DFT results

CeNaP₂Se₆ (P2₁/c) by r²SCAN+rVV10 → ΔEf -0.9 eV per atom
B11 AgZr by vdW-DF-cx → ΔEf -0.2 eV per atom
ceria (CeO₂) by PBE0 → calculated bandgap 4.4 eV [measured: band gap = 3.2 eV (bulk)]
InZr₂C MAX phase by DFT (r2SCAN) → E_coh 6.17 eV per atom
AlB2-type YSi₂ by LAK → cell volume per atom 19 Å3/atom [measured: volume = 17.71 Å³/atom (diffraction)]
Al2Mo3O12 (P21/c) by revPBE+D3 (remark: D3 may have made this false; of the electrons alone, at long wavelengths) → RI 1.81, refractive index anisotropy (Δn) 0.0243
B2 IrLu by HSE06+D3 → ΔEf -1.1 eV per atom [measured: formation enthalpy = -171 kJ/mol, or -0.886 eV/atom (298 K, high temperature calorimetry)]
NiBaF₄ (Cmc2₁) by RPBE → ion-clamped dielectric constant 2.82
VAlTe₂O₈ (P2₁/c) by r²SCAN0 → cell volume per atom 13 Å3/atom [measured: volume = 13.05 Å³/atom (298 K, diffraction)]
CdP₄ (P2₁/c) by SCAN → a-axis length 5.281 Å, unit-cell parameter b 5.159 Å, lattice constant c 7.640 Å, crystallographic angle β 99.58 degrees [measured: a = 5.27, b = 5.19, c = 7.66 Å (X-ray diffraction, on the paper's own axes)]
chalcopyrite SnCdAs₂ by rev-vdW-DF2 → cell volume per atom 29 Å3/atom
1T-ZrSe₂ by BEEF-vdW → ΔEf -1.3 eV per atom